Calculated properties

Crystal & Symmetry & Case & Theory & Remark & Result & observed \\
\hline
orthorhombic InBPSb & Pmmm & - & hybrid DFT (HSE06) & doubtful & mean Fermi velocity 11.19 10⁵ m/s & - \\
cubic Sr$_3$SnS & Pm$\bar{3}$m & - & DFT-LDA & - & shear modulus (Hill average) 26.42 GPa; Young's modulus (Hill average) 65.02 GPa; elastic constant C11 103.7 GPa; elastic constant C12 8.45 GPa; elastic constant C44 17.42 GPa; Poisson's ratio (Hill average) 0.230 & - \\
CaZnBiSb & I4/mmm & -1% biaxial strain in the (100) plane & DFT (r2SCAN) & - & computed band gap 0.0 eV & - \\
tetragonal Co$_2$AgCu & I$\bar{4}$m2 & - & SevenNet-l3i5 (machine-learned potential) & - & transverse speed of sound in a polycrystal 2.302 km/s; elastic Debye temperature 327.5 K & - \\
cubic WCo$_7$ & Fm$\bar{3}$m & - & DFT (PBEsol) & - & volume 11 Å³/atom & - \\
Mn2RuAuSb2 & P-4m2 & +3% uniaxial strain along [110], other dimensions held & DFT (r2SCAN) & - & density of states within about 0.2 eV of the Fermi level 0.542 states/eV per atom; spin polarisation near the Fermi level 14.25 %; largest spin moment on one atom 4.106 μB; energy relative to the unstrained cell 7.043 meV/atom; uniaxial stress, positive in tension 3.639 GPa & - \\
monoclinic SnGe$_3$O$_8$ & C2/m & - & DFT (r2SCAN) & - & lattice constant a 8.955 Å; lattice constant b 5.940 Å; lattice constant c 4.515 Å; density 6.426 g/cm³; mean distance to the nearest neighbour 1.903 Å; β of the conventional cell 90.81 ° & - \\
rhombohedral Na$_2$PdBr$_6$ & R$\bar{3}$ & constrained to the Na$_2$PdCl$_6$ lattice & HSE06+D3(BJ) & - & computed smallest direct gap 1.928 eV & - \\
orthorhombic Y$_3$Fe$_3$Sn & Cmcm & - & DFT (PBEsol) & - & longitudinal speed of sound in a polycrystal 4.633 km/s; transverse speed of sound in a polycrystal 2.434 km/s; elastic Debye temperature 301.7 K & - \\
tetragonal Ba$_4$Hf$_3$O$_{10}$ & I4/mmm & ε_[001] = -1%, uniaxial & DFT (PBEsol) & doubtful & hole mass (harmonic mean over directions) 1.431 m_e & - \\
full-Heusler Co$_2$FeSi & - & - & DFT (PBEsol) & doubtful: the average over energy may be far from the value at the Fermi level itself, and can even change the other way & density of states within about 0.2 eV of the Fermi level 1.262 states/eV per atom & - \\
tetragonal FePb$_4$ & P4/mcc & - & rVV10 & - & magnetic moment 0.4 μB/atom & - \\
cubic BaFeO3 & Pm-3m & -2.4% uniaxial strain along [111] & DFT (r2SCAN) & - & volume 12 Å³/atom & unstrained BaFeO3 (R3m): volume = 13.08 Å³/atom (293 K, diffraction) \\
monoclinic Au$_8$Ag$_3$ & C2/m & biaxially strained by +1.5% in the (001) plane & DFT (r2SCAN) & - & volume 18 Å³/atom & - \\
monoclinic Y$_4$AlSiNO$_8$ & P2$_1$/c & - & DFT (PBEsol) & - & volume 13 Å³/atom & volume = 13.43 Å³/atom (300 K, diffraction) \\
orthorhombic Cd$_4$SSe$_3$ & Pmm2 & constrained to the Hg$_4$SSe$_3$ lattice & DFT-LDA & doubtful: the gap is so narrow that the bands may be inverted & electron effective mass 0.04 m_e & - \\